Simulation summary

PBE0@PBE run on SrMg2Sb2 [P-3m1] finished: computed band gap = 2.09 eV
DFT (PBE) run on AlB2-type MgB2, -1.5% uniaxial strain along [11-20], other dimensions held finished: electronic density of states near the Fermi level (within about 0.2 eV) = 0.230 states/eV per atom, Fermi-surface average of vF = 8.474 10⁵ m/s, direction-averaged ωp = 7.072 eV, mean ρ0 × λ over crystal directions = 9.005 10⁻¹⁶ Ω m², energy difference ΔE with respect to the unstrained lattice = 2.914 meV/atom, uniaxial normal stress (compression negative) = -6.532 GPa [observed: unstrained MgB2 (P6/mmm): plasma energy = 6.3 eV (in the basal plane, 295 K, ellipsometry and reflectivity)]
DFT-LDA run on GaBP2 [P3m1, trigonal] finished: computed band gap = 0.24 eV
MACE-MPA-0 (machine-learned potential) run on zinc-blende CdSe [F-43m], +1.6% biaxial strain in the (001) plane, other dimensions held finished: energy difference ΔE with respect to the unstrained lattice = 3.861 meV/atom, average of the two in-plane principal stresses (tension taken as positive) = 1.242 GPa